Calculated properties

According to EAM (force field), FeNi in R-3m, No. 166 has a volume of 10.6 Å³ per atom. Experimentally, FeNi (P4/mmm) has a volume of 11.49 Å³/atom (diffraction).
According to DFT-LDA, the (11-20) surface plane of AgInTe2 (silver indium telluride) in R3m, No. 160 (4.7 Å thick film) has an electron affinity of 4.11 eV.
At the DFT (PBEsol) level, a two-dimensional structure of SnS2 (tin disulfide) shows a theoretical widest gap near the Fermi level of 1.500 eV and a theoretical gap between filled and empty levels of 1.500 eV.
According to DFT-LDA, the (100) surface of K2PtH4 in I4/mmm (5.7 Å film) (remark: doubtful: it includes the strain energy of another functional's geometry) has a surface energy of 0.30 J/m².
At the SevenNet-l3i5 (machine-learned potential) level, the (100) Co2ReWP2 surface in Pmn21, No. 31 (3.8 Å thick film) shows a surface energy of 1.83 J/m².
At the DFT (PBE) level, the (110) surface of Cu in Fm-3m (7.5 Å film) (remark: doubtful) shows a density of states within about 0.2 eV of the Fermi level of 0.343 states/eV per atom.
At the MACE-MPA-0 (machine-learned potential) level, ScYO3 in Cm shows a volume of 13.9 Å³ per atom.
According to DFT (PBE), the (010) TiTaO4 surface in Cmmm, No. 65 (10.2 Å thick film) has a mean distance to the nearest neighbour of 1.967 Å, a distance between the film's outermost nuclei of 9.438 Å and a shortest distance between two atoms of 1.872 Å.
According to MS2, the (100) AlGa2NAs2 surface in I-4m2, No. 119 (5.6 Å thick film) (remark: doubtful: it includes the strain energy of another functional's geometry) has a surface energy of 0.86 J/m².
According to DFT (PBE), Si2GeO6 in C2, No. 5 has a volume of 13.6 Å³ per atom.
According to r2SCAN meta-GGA, a (111)-oriented film of Ta (tantalum) (~10 Å thick, outermost Ta replaced by Fe) has a theoretical band gap of 0.00 eV.
According to MACE-MPA-0 (machine-learned potential), SnNiCuAg in Pmn21, No. 31 has a formation energy of 0.01 eV per atom.